Computed values

| Compound | Symmetry | Case | Theory | Remark | Result | measured |
|---|---|---|---|---|---|---|
| HgMg4Te5 | I-4 | (100) surface, 10.2 Å film | r2SCAN meta-GGA | - | average nearest-neighbor distance ⟨d_NN⟩ 2.753 angstrom; slab thickness d between the centres of the outermost atoms 9.286 angstrom; shortest interatomic contact 2.723 angstrom | - |
| ordered Cs0.5Rb0.5NiCl3 | P-6m2 | - | DFT (PBE) | doubtful | hole eff. mass (directional harmonic avg.) 1.842 m_e | - |
| InLiTe2 | P3m1 | neutral vacant In site (Vac_In), 36-atom supercell | DFT (PBE) | - | mean outward relaxation of the nearest neighbours around the defect -0.385 angstrom; largest atomic shift in the host crystal 1.509 angstrom | - |
| MoNbGe4 | Pmc2_1 | - | DFT (PBEsol) | - | DOS within ~0.4 eV of E_F 0.371 states/eV per atom | - |
| zincblende AlP | - | - | HSE03 | - | theoretical minimum direct band gap 3.938 eV | smallest direct gap = 3.56 eV (300 K) |
| LiC | Immm | - | DFT (PBEsol) | - | theoretical E_g 3.17 eV | - |
| IrNiSi2 | Pmn21 | - | DFT (PBE) | - | a 3.477 angstrom; lattice constant b 5.265 angstrom; lattice constant c 5.915 angstrom; density ρ 9.417 g/cm³; average nearest-neighbor distance ⟨d_NN⟩ 2.368 angstrom; shortest interatomic contact 2.361 angstrom | - |
| ordered Hf0.5Ti0.5S2 | Pc | - | DFT (PBE) | - | electron band mass 0.88 m_e | - |
| ordered Sn0.5Si1.5Ge3Pb | P31m | neutral vacant Pb site (Vac_Pb), 36-atom supercell | r2SCAN+rVV10 | - | largest local magnetic moment (spin contribution) 0.000 μ_B | - |
| AgBaAs(11-20) surface | P6_3/mmc | 11.4 Å slab | WC | - | ionization energy 3.23 eV | - |
| alpha-Si3N4 | - | - | DFT (PBEsol) | - | theoretical largest energy gap near the Fermi level 4.574 eV; theoretical energy of the lowest unoccupied state relative to the highest occupied state 4.574 eV | optical gap = 5.6 eV (powder, diffuse reflectance edge) |
| Al2NbTi3C2(11-20) surface | P3m1 | 4.6 Å slab | PET-OMat-S (machine-learned potential) | - | γ_surf 2.37 J/m2 | - |